Simulation summary

* Sb₄SSeTe₄, 2D form, uniaxial strain of +2% parallel to the shortest primitive vector, no Poisson relaxation: r²SCAN nearest-neighbor distance averaged over all atoms 2.854 angstrom, separation of the outermost nuclei along the surface normal 7.288 angstrom, min. Te–1NN distance 2.892 angstrom, longest Te–neighbour distance in the first coordination sphere 3.333 angstrom
* monoclinic Ge₇Si₅ (Pm, no. 6): GGA-PBEsol (remark: doubtful) electron band mass 0.26 m₀
* monoclinic Cu₄Si₂SeSTe₄ (Cm, no. 8): GGA-PBEsol average DOS within approximately ±0.4 eV of the Fermi level 0.275 states/eV per atom
* orthorhombic NTe (Cmcm, no. 63), initialized in the P21/c phase: r2SCAN+rVV10 (remark: doubtful: two programs disagree under rev-vdW-DF2) average volume per atom 18.5 Å³ per atom
* CaMgGa4 (P6/mmm): DFT-LDA average DOS within approximately ±0.2 eV of the Fermi level 0.405 states/eV per atom
* trigonal Co₂Mg₃ (P3̄m1, no. 164): PBEsol+SOC magnetization M 0.38 μB/atom
* trigonal Hf₃Co₂NiSi₃ (P3m1, no. 156): BEEF-vdW average DOS within approximately ±0.2 eV of the Fermi level 0.317 states/eV per atom
* orthorhombic Ag₂Te₃ (Fdd2, no. 43), +3.6% shear deformation between [001] and [100]: optB88-vdW calculated band gap 0.00 eV
* rhombohedral Sr₄CoAg₃ (R3̄m, no. 166): PET-OMat-S (machine-learned potential) (remark: not the ground state) average volume per atom 29.0 Å³ per atom
* SbAl2NAs2 (Imm2), on the lattice of SbGa2NAs2: vdW-DF2 average DOS within approximately ±0.2 eV of the Fermi level 0.308 states/eV per atom
* cubic Sn₃PbTe₄ (Pm3̄m, no. 221), P = 3 GPa: DFT-LDA calculated band gap 0.00 eV
* rhombohedral GaAl₃BP₅ (R3m, no. 160), biaxial ε∥ = -0.5%, (101̄0) plane: r²SCAN electron band mass 0.21 m₀
* Mo2CoNi2Si4 (P3m1): r²SCAN average DOS within approximately ±0.2 eV of the Fermi level 0.433 states/eV per atom
* monoclinic BaSr₃Pt₄Te₄ (C2/m, no. 12), +1% [010] uniaxial strain, lateral dimensions fixed: r²SCAN nearest-neighbor distance averaged over all atoms 2.923 angstrom, min. Ba–1NN distance 3.487 angstrom, longest Ba–neighbour distance in the first coordination sphere 3.539 angstrom
* In2Al2As3Sb (Fmm2): SevenNet-0 (machine-learned potential) Voigt–Reuss–Hill shear modulus 20.46 GPa, Young's modulus (Voigt–Reuss–Hill average) 54.26 GPa, Hill-averaged Poisson ratio 0.326, estimated Vickers hardness (empirical correlation) 3.090 GPa, longitudinal wave velocity of the polycrystalline aggregate 4.120 km/s, polycrystalline shear wave velocity 2.094 km/s
* orthorhombic Pt₃Ni₂CuAl₆ (Cmmm, no. 65), biaxial ε∥ = -1.5%, (001) plane: r²SCAN average DOS within approximately ±0.4 eV of the Fermi level 0.348 states/eV per atom, strain energy per atom 1.358 meV/atom, average in-plane normal stress (+ tensile, − compressive) -0.727 GPa
* trigonal Hf₂W₇ (P3̄m1, no. 164): PBEsol+SOC average DOS within approximately ±0.2 eV of the Fermi level 0.636 states/eV per atom
* tetragonal Ti₄Mn₃Fe (I4/mmm, no. 139), ordered, space group I4/mmm, 42% unlike pairs: GGA-PBEsol average volume per atom 12.6 Å³ per atom
* monoclinic benzene (C₆H₆): r2SCAN+D3(BJ) average volume per atom 9.2 Å³ per atom; vs measured: volume 9.30 Å³/atom (298 K, diffraction)
* monoclinic Sr₂GeS₃ (C2/c, no. 15): GGA-PBEsol average high-frequency dielectric constant 6.773, polarization-averaged long-wavelength refractive index 2.603
* trigonal TiVS₂Se₂ (P3̄m1, no. 164): DFT-LDA (remark: doubtful) bulk modulus B0 54 GPa
* monoclinic Hg₃SeTe₂ (Cm, no. 8), ordered, space group Imm2: GGA-PBEsol E − E(Cc ordering) 0.524 meV/atom
* MgZrIrCo (F-43m): r²SCAN average DOS within approximately ±0.4 eV of the Fermi level 0.405 states/eV per atom
* rhombohedral Cs₂SrS₂O₈ (R3̄m, no. 166): r²SCAN average volume per atom 16.6 Å³ per atom